First-principles data

crystal & symmetry & case & theory & remark & result & measured \\
\hline
Na2AgScF6 & Fm-3m & - & PBE+rVV10L & - & computed smallest direct gap 2.032 eV & - \\
spinel TiS$_2$ & - & - & PBE & without LO-TO splitting & highest phonon wavenumber at q = 0 (without LO–TO splitting) 368 cm⁻¹ & - \\
PdNi$_3$Ge$_2$Si$_2$ & Pm & at 2.5 GPa & PBEsol & - & computed VBM–CBM gap 0.0 eV & - \\
Ba$_4$PbSn$_5$O$_{15}$ & P4/mmm & +2.25% shear strain between [100] and [001] & LAK & - & m$_e$* 0.24 m_e & - \\
sphalerite (ZnS) & - & +1.5% biaxial strain in the (110) plane & PET-OMat-S (machine-learned potential) & - & strain energy per atom 3.855 meV/atom; mean in-plane stress σ$_∥$ (positive = tensile) 2.011 GPa & - \\
Hf$_3$Ta$_2$NbC$_6$ & C2/m & +2% biaxial strain in the (001) plane & PET-MAD-S 1.6 (machine-learned potential) & - & strain energy per atom 12.79 meV/atom; mean in-plane stress σ$_∥$ (positive = tensile) 8.641 GPa & - \\
NbSi$_3$C$_2$Ge$_2$ & P3m1 & - & vdW-DF-cx & - & density of electronic states g(E) within roughly 0.4 eV on either side of the Fermi level 0.393 states/eV per atom & - \\
cubic RbPbBr$_3$ & - & at 2 GPa & HSEsol & - & computed VBM–CBM gap 1.8 eV & - \\
AlAgCu$_2$ & P2/m & - & PBE & - & V/N 14 Å^3/atom & - \\
RuCuGa$_4$ & Pmmm & -0.75% biaxial strain in the (001) plane & LDA & - & density of electronic states g(E) within roughly 0.2 eV on either side of the Fermi level 0.348 states/eV per atom; strain energy per atom 1.054 meV/atom; mean in-plane stress σ$_∥$ (positive = tensile) -1.467 GPa & - \\
W$_2$Mo$_5$ & C2/m & at 7.5 GPa & r2SCAN & - & cell length a 9.418 Å; cell length b 4.425 Å; c-axis lattice parameter 5.195 Å; density 13.06 g/cm3; nearest-neighbor distance averaged over all atoms 2.709 Å; smallest first-neighbour distance of tungsten 2.710 Å & - \\
ThAl & Cmcm & - & AM05 & - & computed VBM–CBM gap 0.0 eV & - \\
ordered Al$_{0.5}$Ga$_{0.5}$N & R$\bar{3}$m & - & PBEsol & - & V/N 9 Å^3/atom & - \\
Al12As9SbP2 & Pm & - & PBE & doubtful & m$_e$* 0.32 m_e & - \\
InGaNAs & Pm & +1% uniaxial strain along [010] & PBEsol & - & cell length a 6.071 Å; cell length b 3.697 Å; c-axis lattice parameter 6.644 Å; density 6.091 g/cm3; nearest-neighbor distance averaged over all atoms 2.145 Å; smallest first-neighbour distance of gallium 1.980 Å & - \\
Ga2TeSe & P-6m2 & P-6m2 order with 5% unlike pairs & r2SCAN+rVV10 & doubtful: it includes the strain energy of another functional's geometry & formation energy per atom -0.5 eV atom⁻¹ & - \\
chalcopyrite AgGaS$_2$ & - & +3% biaxial strain in the (001) plane & PET-OMat-S (machine-learned potential) & without LO-TO splitting & highest phonon wavenumber at q = 0 (without LO–TO splitting) 331 cm⁻¹ & unstrained AgGaS2 (I-42d): highest zone-centre phonon = 368.3 cm⁻¹ (E(TO) mode) \\
ordered In$_{0.5}$Ga$_{0.5}$Sb & P3m1 & - & PET-OMat-S (machine-learned potential) & - & formation energy per atom -0.1 eV atom⁻¹ & - \\
Y$_6$ScAlN$_8$ & P2/m & +1% uniaxial strain along [100] & PBEsol & doubtful: the gap is so narrow that the bands may be crossed or inverted & computed VBM–CBM gap 0.1 eV & - \\
α-WO$_3$ & P4/nmm & -1.5% biaxial strain in the (001) plane & PBEsol & - & wavenumber of the lowest-lying optical phonon at the Brillouin zone centre (negative if imaginary) -111.7 cm⁻¹ & - \\
In$_2$GaAlN$_4$ & Cm & - & PBE & without LO-TO splitting & highest phonon wavenumber at q = 0 (without LO–TO splitting) 671 cm⁻¹ & - \\
AlTaSe4 & I41md & - & SevenNet-0 (machine-learned potential) & - & formation energy per atom -0.6 eV atom⁻¹ & - \\
Sr2La2Cr4O11 & Cmmm & - & PBE+U & - & V/N 13 Å^3/atom & - \\
KBe$_2$BO$_3$F$_2$ & R32 & - & PBEsol & without LO-TO splitting & highest phonon wavenumber at q = 0 (without LO–TO splitting) 1298 cm⁻¹ & - \\